First-principles data

We ran DFT-PBEsol on FeCoSi4 (space group R-3m, #166) (-2.4% biaxial strain in the (0001) plane) and found that its strain normal to the (0001) plane is 3.012 %.

When W6Mo (space group Fmmm, #69) (-1% biaxial strain in the (010) plane) is calculated with DFT-r2SCAN, the density of states within about 0.2 eV of the Fermi level is 0.431 states/eV per atom, the energy relative to the unstrained cell is 5.748 meV/atom and the mean in-plane stress, positive in tension is -5.945 GPa.

We ran PBE+D3(BJ) on antimony(III) telluride (space group R-3m, #166) (-3% biaxial strain in the (0001) plane) (remark: without LO-TO splitting) and found that its top optical phonon is 176 cm⁻¹. Measurements on unstrained Sb2Te3 (rhombohedral layered tetradymite type, R-3m) find a highest zone-centre phonon of 165.3 cm⁻¹ (single crystal, 300 K, Raman spectroscopy).

When Cd2SnGeO6 (space group R3) (on the lattice of Zn2SnGeO6) is calculated with PBEsol0, the theoretical smallest direct gap is 4.087 eV.

We ran MACE-MPA-0 (machine-learned potential) on HfZrN2 (space group P4/nmm) and found that its bulk modulus is 264 GPa.

We ran DFT-PBEsol on zinc-blende SnSi (-4.5% biaxial strain in the (111) plane) and found that its lowest optical phonon at the zone centre (negative if imaginary) is 358.9 cm⁻¹.

We ran DFT-r2SCAN on PbCdSe2 (space group P3m1, #156) (at 2 GPa) and found that its mean electron mass is 0.35 electron masses.

We ran GW (G0W0@PBE) on 1T-hafnium disulfide and found that its theoretical smallest direct gap is 2.812 eV.

We ran DFT-PBEsol on Ba2Zr2N3F3 (space group P-4m2, #115) and found that its hole mass (harmonic mean over directions) is 0.995 m_e.

We ran WC on BaSrZr2O6 (space group Fm-3m, #225) and found that its mean electron mass is 0.47 electron masses.

We ran rSCAN on aluminum niobate (space group Cmmm, #65) (+2% biaxial strain in the (001) plane, other dimensions held) and found that its hole mass (harmonic mean over directions) is 1.794 m_e.

We ran PET-OMAD-S (machine-learned potential) on In5GaP6 (space group P31m, #157) and found that its elastic constant C44 is 27.19 GPa, its Poisson's ratio (Hill average) is 0.294, its Vickers hardness (empirical estimate) is 4.757 GPa, its longitudinal speed of sound in a polycrystal is 4.800 km/s, its transverse speed of sound in a polycrystal is 2.590 km/s and its elastic Debye temperature is 296.6 K.

We ran GFN1-xTB (tight binding) on Sn3Si7 (space group I-4m2, #119) and found that its volume is 24.9 Å³ per atom.

We ran DFT-PBE on HfPtSi2 (space group Pmmm) (on the lattice of TiPtSi2) and found that its theoretical band gap is 0.00 eV.

We ran DFT (LDA) on lead(II) bromide (space group R-3m, #166) and found that its volume is 32.6 Å³ per atom. As measured, PbBr2 (Pnma) has a volume of 30.34 Å³/atom (diffraction).

When a sheet of SnGeSSe (+1% biaxial strain in its plane) is calculated with PW91 (remark: doubtful), the electron affinity is 3.93 eV.